Calculated properties

W₂GeSi₃ in Cmmm, No. 65, -1% uniaxial strain along [100] by SevenNet-0 (machine-learned potential) (remark: without LO-TO splitting) => highest optical phonon frequency at Γ 346 1/cm
beta-LiAl in Fd-3m, No. 227 by DFT-PBEsol (remark: without LO-TO splitting) => highest optical phonon frequency at Γ 370 1/cm
In2SbCl in Pmn21 by DFT-PBEsol (remark: without LO-TO splitting) => highest optical phonon frequency at Γ 216 1/cm
Sr₂NbTiO₆ in P4/mmm, No. 123 by SevenNet-l3i5 (machine-learned potential) (remark: without LO-TO splitting) => highest optical phonon frequency at Γ 596 1/cm
PbSiP₂ in P3m1, No. 156 by PBE+D3(BJ) (remark: without LO-TO splitting) => highest optical phonon frequency at Γ 526 1/cm
Cs₂Tl₂BrCl₅ in I4mm, No. 107 by PET-OMAD-S (machine-learned potential) (remark: without LO-TO splitting) => highest optical phonon frequency at Γ 215 1/cm
HgZnSSe in R3m, No. 160, at 2 GPa by SevenNet-l3i5+D3(BJ) (machine-learned potential) (remark: without LO-TO splitting) => highest optical phonon frequency at Γ 288 1/cm
HfSe2 in P63/mmc by rev-vdW-DF2 (remark: without LO-TO splitting) => highest optical phonon frequency at Γ 227 1/cm
K₂Ag₂SeTe in P4mm, No. 99, +1.6% uniaxial strain along [001] by PET-OMat-S+D3(BJ) (machine-learned potential) (remark: without LO-TO splitting) => highest optical phonon frequency at Γ 148 1/cm
SbAsNb₂O₈ in P1, No. 1 by PET-OMat-S (machine-learned potential) (remark: without LO-TO splitting) => highest optical phonon frequency at Γ 763 1/cm
NaBiF₄ in R-3m, No. 166 by PET-MAD-S 1.6+D3(BJ) (machine-learned potential) (remark: without LO-TO splitting) => highest optical phonon frequency at Γ 435 1/cm
natroxalate (NaCO₂), +1% uniaxial strain along [010], other dimensions held by DFT-PBEsol (remark: without LO-TO splitting) => highest optical phonon frequency at Γ 1640 1/cm; vs experiment: unstrained NaCO2 (P21/c): highest zone-centre phonon = 1643 cm⁻¹ (Raman microprobe)
PdIn₂Si₂ in P-3m1, No. 164 by PET-OMAD-S (machine-learned potential) (remark: without LO-TO splitting) => highest optical phonon frequency at Γ 445 1/cm
VMnFe₄ in P-6m2, No. 187 by MACE-MPA-0 (machine-learned potential) (remark: without LO-TO splitting) => highest optical phonon frequency at Γ 292 1/cm
beta-quartz SiO₂, +0.5% uniaxial strain along [0001] by CHGNet 0.3.0 (machine-learned potential) (remark: without LO-TO splitting) => highest optical phonon frequency at Γ 1130 1/cm; vs experiment: unstrained SiO2 (P42/mnm): highest zone-centre phonon = 966.2 cm⁻¹ (Raman)
SrSc₂TiO₆ in R32, No. 155 by MACE-MPA-0 (machine-learned potential) (remark: without LO-TO splitting) => highest optical phonon frequency at Γ 729 1/cm
SnSi₂ in I-4m2, No. 119 by GFN1-xTB (tight binding) (remark: without LO-TO splitting) => highest optical phonon frequency at Γ 442 1/cm
YPtBi in F-43m, No. 216 by BLYP (remark: without LO-TO splitting) => highest optical phonon frequency at Γ 142 1/cm
MoCoGe in P-62m, No. 189 by MACE-MPA-0 (machine-learned potential) (remark: without LO-TO splitting) => highest optical phonon frequency at Γ 265 1/cm
wurtzite SiGe in P63mc by MACE-MPA-0 (machine-learned potential) (remark: without LO-TO splitting) => highest optical phonon frequency at Γ 320 1/cm; vs experiment: Si0.5Ge0.5 (diamond-type random alloy, Fd-3m): highest zone-centre phonon = 490 cm⁻¹ (film, 300 K, Raman scattering)
GeSSe, 2D sheet, +1.2% uniaxial strain in its plane, at right angles to a shortest lattice vector by DFT (LDA) (remark: without LO-TO splitting) => highest optical phonon frequency at Γ 366 1/cm
cubic perovskite CaSnO3 in Pm-3m by DFT-PBE (remark: without LO-TO splitting) => highest optical phonon frequency at Γ 684 1/cm
hcp Lu by WC (remark: without LO-TO splitting) => highest optical phonon frequency at Γ 130 1/cm
RbKSn₂O₃ in R-3m, No. 166, +1% biaxial strain in the (0001) plane, other dimensions held by SevenNet-0+D3(BJ) (machine-learned potential) (remark: without LO-TO splitting) => highest optical phonon frequency at Γ 595 1/cm